Calculated properties

AlGa3PSb3 [Pmm2] / HSE12s+SOC / calculated band-gap energy: 0.58 eV
BaGe2O6Zn [R-3], lattice fixed to that of SrZnGe2O6 / MACE-MPA-0 (machine-learned potential) / single-crystal elastic constant C44: 26.07 GPa / νH: 0.358 / aggregate compressional wave velocity VP: 6.149 km/s / isotropic aggregate VS: 2.890 km/s / Debye characteristic temperature from elastic data: 404.9 K
Ba4CaO5 [I4/m] / DFT (PBEsol) / frequency of the lowest Γ-point optical mode (negative values denote imaginary frequencies): -139.6 cm-1 / mean high-frequency relative permittivity: 4.279 / long-wavelength refractive index n∞ averaged over polarisation directions: 2.069 / birefringence n∥ − n⊥ relative to the optic axis: 0.004
lanthanum nickel copper silicide (La2Ni4CuSi3) [P-4m2], biaxially strained by -0.5% in the (110) plane / DFT (r2SCAN) / cell volume per atom: 16.0 Å^3/atom
Y-Ni-Sn-Al compound YNi4SnAl2 [R-3m] / DFT (PBEsol) / enthalpy of formation: -0.44 eV atom⁻¹
Cl5CsFTcTl [P42mc] / SCAN+rVV10 (remark: doubtful: it includes the strain energy of another functional's geometry) / enthalpy of formation: -1.46 eV atom⁻¹
Nb-In-Sn compound Nb2InSn3 [Fdd2] / HISS+SOC / calculated band-gap energy: 0.00 eV
RbMnS2 [I-4m2] / SCAN+rVV10 (remark: not the ground state) / enthalpy of formation: -1.08 eV atom⁻¹
Sc-Hf-Au compound ScHfAu4 [C2/m], [001], [010] shear strain component = +4.5% / BLYP / DOS within ~0.2 eV of EF: 0.261 states/eV per atom
platinum tantalum telluride (PtTa2Te6) [C2/m], under an applied pressure of 2 GPa / r2SCAN+rVV10 / DOS within ~0.2 eV of EF: 0.392 states/eV per atom
Cr-Ni-Pb compound CrNi6Pb [P4/mmm] / DFT-LDA (remark: doubtful: it includes the strain energy of another functional's geometry) / enthalpy of formation: 0.06 eV atom⁻¹
Cd3Se2Te3Zn2 [R3m] / MACE-MPA-0+D3(BJ) (machine-learned potential) / bulk modulus B0: 46 GPa
magnesium scandium platinum silicide (MgScPt4Si2) [Amm2] / PET-OMAD-S (machine-learned potential) / bulk modulus B0: 164 GPa
PbS2Sn4Te3 [I4/mmm] / PET-MAD-S 1.6 (machine-learned potential) / cell volume per atom: 30.3 Å^3/atom
molybdenum sulfide (MoS2) [P-6m2] / HSE06+D3(BJ) / calculated minimum vertical band gap: 2.171 eV / median of the energy distribution of optical transitions: 4.715 eV
strontium zirconium antimonide (SrZrSb) [I4/mmm], biaxially strained by +3.6% in the (001) plane / DFT-LDA / DOS within ~0.2 eV of EF: 1.020 states/eV per atom / half-trace of the in-plane stress tensor (compression negative): 3.506 GPa
As2Cu2SSe [Pc] / r2SCAN+D3(BJ) / theoretical density: 6.209 g cm⁻³ / ⟨dNN⟩: 2.352 Å / a-axis lattice constant: 5.888 Å / cell length b: 5.984 Å / unit-cell parameter c: 5.890 Å / β (conventional cell): 90.08 °
calcium zinc bismuth antimonide (CaZnBiSb) [I4/mmm] / hybrid DFT (HSE06) / cell volume per atom: 27.0 Å^3/atom
hafnium titanium nitride (Hf4TiN4) [I4/m] / DFT (PBEsol) / enthalpy of formation: -1.79 eV atom⁻¹
alpha-MoTe2, [1-100], [0001] shear strain component = +6.75% / PBEsol+DMFT / calculated band-gap energy: 0.77 eV [experimental value: unstrained MoTe2 (P63/mmc): band gap = 1.0 eV (indirect, bulk)]
ClEuH [P4/nmm] / hybrid DFT (HSE06) / magnetization M: 2.33 μB per atom
iron boride (FeB) [Pnma], 90-degree spiral spin configuration / DFT (PBEsol) / largest on-site spin moment: 0.970 μB / relative energy ΔE (FM start = 0): 103.1 meV per Fe atom / DOS within ~0.4 eV of EF: 1.140 states/eV per atom [experimental value: FeB (Pnma): ordered moment = 1.1 μB (for Fe, 4 K, magnetisation)]
B2 AlIr [Pm-3m] / MS1 / DOS within ~0.2 eV of EF: 0.282 states/eV per atom
Al4SiC4 [P63mc], -1% uniaxial strain along [0001] / SevenNet-l3i5 (machine-learned potential) / E_strained − E_unstrained: 1.087 meV atom⁻¹ / longitudinal stress in uniaxial tension (+) or compression (−): -3.044 GPa